Computed values

| Formula | Symmetry | System | Functional | Remark | Result | experiment |
|---|---|---|---|---|---|---|
| Na₃NbO₄ (sodium orthoniobate) | I4̄3m | window: 700 1400 | r2SCAN meta-GGA | - | phonon frequency ω of the strongest Raman-active mode with 700 < ω < 1400 cm⁻¹ 784 1/cm; dS/dΩ of the strongest Raman line within 700–1400 cm⁻¹ 119.9 10⁻⁹ per cm and steradian; Raman efficiency summed over all non-longitudinal modes between 700 and 1400 cm⁻¹ 136.0 10⁻⁹ per cm and steradian; area of the most intense Raman band in the 700–1400 cm⁻¹ range as a percentage of the full-spectrum area 24 %; highest zone-centre vibrational wavenumber excluding the longitudinal-optical (LO) shift 784 1/cm | - |
| Sc₂BiAs | R3̄m | - | r2SCAN meta-GGA | - | ΔE_f -1.2 eV atom⁻¹ | - |
| LiCoNiAl₄ | P4/mmm | - | r2SCAN meta-GGA | - | atomisation energy per atom 4.00 eV atom⁻¹; N(E_F) 0.48 per eV per atom | - |
| Zr3Pt | Pm-3n | - | r²SCAN+rVV10 | - | crystal density 9.76 g cm⁻³; energy relative to competing phases 24 meV/atom; atomisation energy per atom 6.61 eV atom⁻¹; N(E_F) 1.19 per eV per atom | - |
| CsCl-type LaIn | - | - | r2SCAN meta-GGA | - | r2SCAN resistivity of a square wire of width 8 nm at room temperature 86.9 uOhm cm | - |
| LaPd₂B₂C | I4/mmm | - | DFT (PBE) | - | crystal density 7.86 g cm⁻³; energy relative to competing phases 52 meV/atom; atomisation energy per atom 5.86 eV atom⁻¹; N(E_F) 0.36 per eV per atom | - |
| Tl₆TeO₁₂ | R3̄ | - | HSE06 hybrid DFT | - | theoretical smallest direct band-gap energy E_g,dir 0.81 eV | - |
| fluorite-type lead fluoride | - | - | r2SCAN meta-GGA | - | optical dielectric constant 3.19 | electronic permittivity = 2.9 (fluorite, approximate value) |
| YPb2 | Cmcm | - | r2SCAN meta-GGA | - | V/N 29 Å^3/atom | volume = 27.77 Å³/atom (diffraction) |
| InTe (indium monotelluride) | R3̄m | - | HSE06 hybrid DFT | - | V/N 39 Å^3/atom | InTe (Fm-3m): volume = 29.22 Å³/atom (diffraction) |
| RbSO4F | P-1 | - | r²SCAN, of the electrons alone, at long wavelengths | - | birefringence magnitude 0.136; index of refraction 1.532 | - |
| Li3Pd2Pt | P-3m1 | pair: Pd Pt | PET-MAD, in a cluster expansion on structures that the potential relaxed and DFT didn't | not scaled to DFT | degree of antisite disorder at T = 1000 K from an ML-potential cluster expansion rescaled to DFT 66.7 %; energy of ordering from an MLFF-trained cluster expansion scaled to density functional theory -4 meV/atom | - |
| RbEuS₄ | P4/nbm | - | r²SCAN+rVV10 | - | crystal density 4.05 g cm⁻³; energy relative to competing phases 12 meV/atom; atomisation energy per atom 3.88 eV atom⁻¹; N(E_F) 0.70 per eV per atom | - |
| ZrNbSi | I4/mmm | - | r2SCAN meta-GGA | - | ΔE_f -0.8 eV atom⁻¹ | - |
| NaLiAuIn | F4̄3m | - | r2SCAN meta-GGA | - | V/N 19 Å^3/atom | - |
| MgNi₂Si₂ | I4/mmm | - | r2SCAN meta-GGA | - | V/N 14 Å^3/atom | - |